[PET-OMAD-S (machine-learned potential)] Tl4InGa3Se8 (thallium indium gallium selenide) (space group #111): E_form = -0.5 eV atom⁻¹
[rev-vdW-DF2] GeBi2Te4 (space group R-3m): E_form = -0.2 eV atom⁻¹; vs experiment: formation enthalpy = -114 kJ/mol
[PBEsol] WGeSi (space group #8): E_form = -0.2 eV atom⁻¹
[vdW-DF-cx] Sc2S3 (scandium sulfide) (space group #12) (remark: doubtful: it includes the strain energy of another functional's geometry): E_form = -2.2 eV atom⁻¹; vs experiment: Sc2S3 (Fddd): formation enthalpy = -1171.5 kJ/mol, or -2.4284 eV/atom (298 K)
[PBEsol] β-Li2SO4 (space group P21/c): E_form = -2.0 eV atom⁻¹; vs experiment: formation enthalpy = -2.1269 eV/atom (β)
[PET-OMat-S (machine-learned potential)] HfTi2N3 (hafnium titanium nitride) (space group #164): E_form = -1.8 eV atom⁻¹
[rev-vdW-DF2] TiMoTe4 (titanium molybdenum telluride) (space group #12): E_form = -0.4 eV atom⁻¹
[PBE] MgCdSn2O6 (magnesium cadmium tin oxide) (space group #146) (remark: doubtful: it includes the strain energy of another functional's geometry): E_form = -1.6 eV atom⁻¹
[PBEsol] L12 Cu3Fe (remark: not the ground state): E_form = 0.2 eV atom⁻¹
[MACE-MPA-0 (machine-learned potential)] Si2ZrTiO8 (space group #25): E_form = -3.0 eV atom⁻¹
[PBE+D3] LiH2OCl (space group #63): E_form = -1.4 eV atom⁻¹; vs experiment: formation enthalpy = -712.5 kJ/mol (powder, 298.15 K, National Bureau of Standards evaluation of thermochemical measurements)
[r2SCAN+D3(BJ)] WMo2S6 (tungsten molybdenum sulfide) (space group #8), 2D sheet, number of layers: 1: E_form = -1.0 eV atom⁻¹
[PET-OMat-S (machine-learned potential)] W2Nb2S5Te3 (space group #8) (remark: doubtful: it includes the strain energy of another functional's geometry): E_form = -0.7 eV atom⁻¹
[PBE+D3] Janus SnSSe (space group P3m1) (remark: doubtful: it includes the strain energy of another functional's geometry): E_form = -0.4 eV atom⁻¹
[PBE] spinel LiTi2O4 (space group Fd-3m): E_form = -2.9 eV atom⁻¹
[MACE-MPA-0 (machine-learned potential)] rhombohedral AlPrO3: E_form = -3.4 eV atom⁻¹
[MACE-MPA-0 (machine-learned potential)] Al2GaAs3 (aluminum gallium arsenide) (space group #156): E_form = -0.4 eV atom⁻¹
[PBE] InAlGaScO6 (space group #146): E_form = -2.4 eV atom⁻¹
[MACE-MPA-0+D3(BJ) (machine-learned potential)] SnHfSe2S2 (space group #8): E_form = -1.0 eV atom⁻¹
[PET-MAD-S 1.6 (machine-learned potential)] Si2CGe (space group #26): E_form = 0.2 eV atom⁻¹
[PBEsol] Sr2HfZrO6 (space group R3m): E_form = -3.4 eV atom⁻¹
[PBEsol] CaPbB4C4 (space group I422): E_form = 0.0 eV atom⁻¹
[PBEsol] Sr2ZrRuO6 (strontium zirconium ruthenium oxide) (space group #123): E_form = -2.6 eV atom⁻¹
[PBEsol] Ga5As4Sb (space group #8): E_form = -0.3 eV atom⁻¹
[MACE-MPA-0 (machine-learned potential)] intermetallic CoPdNi (space group #107): E_form = 0.0 eV atom⁻¹
[AM05] rock-salt NaBr (space group #225): E_form = -1.7 eV atom⁻¹; vs experiment: formation enthalpy = -359.9 kJ/mol (298 K, thermochemical tables)
[PET-OMat-S (machine-learned potential)] GaAlIn4P4As2 (space group #21): E_form = -0.3 eV atom⁻¹
[MACE-MPA-0 (machine-learned potential)] TaCu3Se2S2 (space group #35): E_form = -0.6 eV atom⁻¹
[r²SCAN] GeHfO4 (space group P63mc): E_form = -2.7 eV atom⁻¹
[PBEsol] Al2Ga2SiO8 (space group #12) (remark: doubtful: it includes the strain energy of another functional's geometry): E_form = -2.5 eV atom⁻¹
[PBEsol] NbNO (space group I41md) (remark: doubtful: it includes the strain energy of another functional's geometry): E_form = -1.8 eV atom⁻¹
[LAK] Al2Sc2GaInN6 (space group #8) (remark: doubtful: it includes the strain energy of another functional's geometry): E_form = -1.2 eV atom⁻¹